{"compound": "Zr₂MoAu", "space_group": "#123", "method": "MS-PBEl", "volume per atom [Å3/atom]": 19.1}
{"compound": "In₅P₂AsSb₂", "space_group": "#119", "method": "PET-MAD-S 1.6 (machine-learned potential)", "volume per atom [Å3/atom]": 29.7}
{"compound": "NaNO3", "space_group": "R32", "method": "LDA", "volume per atom [Å3/atom]": 11.7, "expt.": "NaNO3 (R-3c): volume 12.28 Å³/atom (diffraction)"}
{"compound": "Zn2As2O7", "space_group": "C2/c", "method": "r²SCAN", "volume per atom [Å3/atom]": 12.4}
{"compound": "FeCd₂Ag", "space_group": "#123", "system": "(001) plane strained biaxially by +1%", "method": "HSE12s", "remark": "doubtful", "volume per atom [Å3/atom]": 19.0}
{"compound": "Hf₄AlSiC₂", "space_group": "#187", "method": "rSCAN", "volume per atom [Å3/atom]": 16.0}
{"compound": "Pt₂PdAl", "space_group": "#69", "method": "PBEsol", "volume per atom [Å3/atom]": 14.4}
{"compound": "LuAlSi₂O₇", "space_group": "#5", "method": "PBEsol", "volume per atom [Å3/atom]": 10.8}
{"compound": "CdHg2ZnTe3S", "space_group": "Cm", "method": "MACE-MPA-0 (machine-learned potential)", "volume per atom [Å3/atom]": 32.5}
{"compound": "Cs2HgGeSe4", "space_group": "I-42m", "method": "PET-OMAD-S (machine-learned potential)", "volume per atom [Å3/atom]": 31.3}
{"compound": "Hf₂MoIn", "space_group": "#65", "method": "PBEsol", "volume per atom [Å3/atom]": 19.4}
{"compound": "Pb₇Sn₃", "space_group": "#12", "method": "BEEF-vdW", "volume per atom [Å3/atom]": 31.9}
{"compound": "PtCu₂", "space_group": "#139", "method": "HSE06", "volume per atom [Å3/atom]": 13.0}
{"compound": "NiPt₃As₈", "space_group": "#148", "method": "PBEsol", "volume per atom [Å3/atom]": 17.3}
{"compound": "Cs₃Rb₂LiSb₂", "space_group": "#166", "method": "SevenNet-0+D3(BJ) (machine-learned potential)", "volume per atom [Å3/atom]": 44.2}
{"compound": "Ga3Al3P2Sb4", "space_group": "P3m1", "system": "+1.5% uniaxial strain along [11-20]", "method": "PBEsol", "volume per atom [Å3/atom]": 26.0}
{"compound": "Nb₄VCrMn₆", "space_group": "#139", "method": "PBEsol", "volume per atom [Å3/atom]": 13.0}
{"compound": "Mg₄NiGa", "space_group": "#97", "method": "HSE06", "volume per atom [Å3/atom]": 18.4}
{"compound": "Ga2O3", "space_group": "R-3", "method": "r²SCAN", "volume per atom [Å3/atom]": 10.1, "expt.": "Ga2O3 (C2/m): volume 10.44 Å³/atom (273 K, diffraction)"}
{"compound": "Zr₂CSb", "space_group": "#194", "method": "PBEsol", "volume per atom [Å3/atom]": 17.5}
{"compound": "AlP", "space_group": "#136", "system": "(100) plane strained biaxially by -3%", "method": "PET-OMat-S+D3(BJ) (machine-learned potential)", "volume per atom [Å3/atom]": 20.5}
{"compound": "Sn2Ge7CSi2", "space_group": "P1", "method": "SevenNet-0 (machine-learned potential)", "volume per atom [Å3/atom]": 22.4}
{"compound": "Ga₅Al₃Sb₄As₄", "space_group": "#38", "method": "HSE06", "volume per atom [Å3/atom]": 25.9}
{"compound": "hcp Ag", "space_group": "#194", "method": "EAM (force field)", "volume per atom [Å3/atom]": 17.2, "expt.": "volume 17.81 Å³/atom (diffraction)"}